PbTe (space group P6₃/mmc, no. 194) ((11-20) in-plane biaxial strain of -1.2%) was studied in PBEsol, where its lowest zone-centre optic mode frequency (negative when imaginary) equals 40.79 cm-1.

Within TPSS, Mo₆NbTi (space group Amm2, no. 38) is found to have a calculated band gap E_g of 0.0 eV.

TaLiF₆ (space group Fm-3m, no. 225) was studied in PBE0, where its calculated band gap E_g equals 9.2 eV.

Ir₂Ru (space group I4/mmm, no. 139) was studied in PBEsol, where its calculated band gap E_g equals 0.0 eV.

ScAcTeO₆ (space group P312, no. 149) was studied in revTPSS, where its CBM effective mass equals 0.51 m_0.

InAgPtMg (space group F-43m, no. 216) (at the lattice parameters of MgPtCuIn) was studied in PET-OMAD-S (machine-learned potential) (remark: without LO-TO splitting), where its maximum zone-center phonon frequency (no LO-TO splitting) equals 272 cm-1.

Within PET-OMAD-S (machine-learned potential), AuSiAs (space group R3m) is found to have a G_VRH of 34.62 GPa, an E_Hill of 88.89 GPa, an elastic constant C11 of 94.12 GPa, an elastic constant C12 of 22.02 GPa, an elastic constant C13 of 44.81 GPa and an elastic constant C33 of 305.1 GPa.

Within r2SCAN+D3(BJ)-ATM, MoNa₃O₃F₃ (space group R3, no. 146) ((0001) in-plane biaxial strain of -4.5%, no out-of-plane cell relaxation) is found to have a mean high-frequency relative permittivity of 2.546, a direction-averaged n(0) of 1.596 and a refractive index difference n_e − n_o of -0.097.

Within r2SCAN+rVV10, Al4NiZn3 (space group P4/mmm) is found to have a formation enthalpy of -0.1 eV/atom.

Within HSE06, Zn₃MgO₄ (space group P-4m2, no. 115) ((001) in-plane biaxial strain of +3%, no out-of-plane cell relaxation) is found to have a calculated band gap E_g of 2.8 eV. In experiments on Zn3MgO4 (alloy, P63mc), the band gap is 3.83 eV (film, optical absorption).

Within rMGGAC, CaZnSi2N4 (space group I-4) is found to have a calculated band gap E_g of 3.4 eV.

Au₃AgLa₂Si₄ (space group C222, no. 21) was studied in PBEsol, where its longitudinal wave velocity of the polycrystalline aggregate equals 4.584 km/s, its transverse sound velocity v_t of the polycrystalline aggregate equals 2.519 km/s and its elastic Debye temperature θ_D equals 313.0 K.